HfNbN2 (space group P-6m2), +2% uniaxial strain along [11-20], other dimensions held by DFT-PBEsol (remark: without LO-TO splitting) => ω_max(Γ) 633 1/cm
TiO (space group Pm-3m) by PET-OMat-S (machine-learned potential) => volume per atom 11 Å³ per atom [expt.: TiO (Fm-3m): volume = 9.11 Å³/atom (diffraction)]